First-principles data

formula; space group; system; theory; remark; result; measured
L11 PtCu; R-3m, rhombohedral; +3% equibiaxial strain in (0001); DFT (PBEsol); -; out-of-plane strain normal to (0001) -2.450 %; -
ordered LiI0.75Cl0.25; Pm-3m, cubic; -; DFT (PBEsol); -; electron effective mass m* 0.38 m_e; -
LiScAl6; Fm-3m, cubic; -; DFT (PBE); -; average volume per atom 16.9 Å³ per atom; -
LaAl6; Pm-3m, cubic; -; DFT (PBEsol); doubtful: the cell is unstable against strain in DFT; "stiffness matrix element C11 92.22 GPa; stiffness matrix element C12 12.85 GPa; stiffness matrix element C44 -20.83 GPa"; -
K2ICl; P4/mmm; -; DFT (PBE); -; average volume per atom 40.2 Å³ per atom; -
Li3As (lithium arsenide); P63/mmc, hexagonal; -; DFT (PBE); -; harmonic average of the effective mass of holes over crystal directions 0.478 m_e; -
NbVFe2Sb2; P-4m2, tetragonal; -; DFT (PBEsol); -; "Voigt–Reuss–Hill shear modulus 70.16 GPa; VRH Young's modulus 186.3 GPa; maximum zone-centre phonon frequency ω_max of the modelled cell 343.5 cm⁻¹; ΔE_mix vs. F-43m NbFeSb and F-43m VFeSb 14.12 meV atom⁻¹; Poisson's ratio ν_H in the Hill approximation 0.328; v_L (polycrystal) 5.694 km/s"; -
ordered W0.875Mo0.125; Pm-3, cubic; -; PET-OMAD-S (machine-learned potential); -; ΔE_f 0.12 eV/atom; -
NaAlGa; P4/nmm; on the lattice of NaAlSi; DFT (PBE); -; electronic DOS in a window of about ±0.2 eV centered on the Fermi energy 0.381 states/eV per atom; -
BeHgS2; R3m, rhombohedral; +3.6% axial strain along [0001] at fixed cross-section; HSE06@PBE; -; calculated band gap 1.52 eV; -
MgNiBi; F-43m, cubic; cell parameters taken from MgNiSb; DFT (PBEsol); -; "electronic DOS in a window of about ±0.2 eV centered on the Fermi energy 0.438 states/eV per atom; average electron speed at the Fermi level 7.441 10⁵ m/s; largest atomic spin magnetic moment 0.000 μB"; -
InAl2NAs2; I-4m2, tetragonal; -; PET-OMat-S (machine-learned potential); -; ΔE_f -0.35 eV/atom; -
zincblende gallium arsenide; F-43m, cubic; [001] axis strained uniaxially by -1.5%; DFT (PBE); -; average volume per atom 23.6 Å³ per atom; unstrained GaAs (F-43m): volume 22.59 Å³/atom (diffraction)
RuCoGa2; P4/mmm, tetragonal; -; DFT (PBEsol); -; "mass per unit volume 9.980 g/cm3; mean nearest-neighbour (NN) spacing 2.512 Å; lattice parameter a 2.931 Å; unit cell dimension c 5.801 Å; average distance from the Ga site to its 14 nearest neighbors 2.697 Å"; -
Rb2PtC2; P-3m1, trigonal; -; SevenNet-l3i5+D3(BJ) (machine-learned potential); -; ΔE_f -0.06 eV/atom; -
AgCu2Sb; P-6m2, hexagonal; cell parameters taken from InCu2Sb; vdW-DF-cx; -; "electronic DOS in a window of about ±0.2 eV centered on the Fermi energy 0.476 states/eV per atom; average electron speed at the Fermi level 8.121 10⁵ m/s"; -
Ga2AlNAs2; I-4m2, tetragonal; +2% equibiaxial strain in (001); r2SCAN meta-GGA; -; average volume per atom 18.9 Å³ per atom; -
rocksalt cesium fluoride; Fm-3m, cubic; -; GLLB-SC; -; electron effective mass m* 0.45 m_e; -
Ga2AlPAs2; I-4m2, tetragonal; -; DFT (PBEsol); -; bulk modulus B_0 75 GPa; -
W7Ta; P-4m2, tetragonal; -; DFT-LDA; doubtful: it includes the strain energy of another functional's geometry; ΔE_f 0.07 eV/atom; -
wurtzite CdTe; P63mc; -; r2SCAN meta-GGA; -; E − E_ZB 3.15 meV atom⁻¹; -
MgGeN2 (magnesium germanium nitride); P3m1, trigonal; +0.75% equibiaxial strain in (0001); SevenNet-l3i5 (machine-learned potential); -; "energy difference ΔE with respect to the unstrained lattice 1.316 meV atom⁻¹; average in-plane normal stress (+ tensile, − compressive) 2.244 GPa"; -
Nb; Im-3m; at 5 GPa; EAM (force field); -; average volume per atom 17.6 Å³ per atom; Nb (Im-3m) at ambient pressure: volume 18.56 Å³/atom (diffraction)
Ca2Ge (dicalcium germanide); Fm-3m, cubic; -; DFT (PBEsol); -; average volume per atom 30.0 Å³ per atom; Ca2Ge (P63mc): volume 31.39 Å³/atom (diffraction)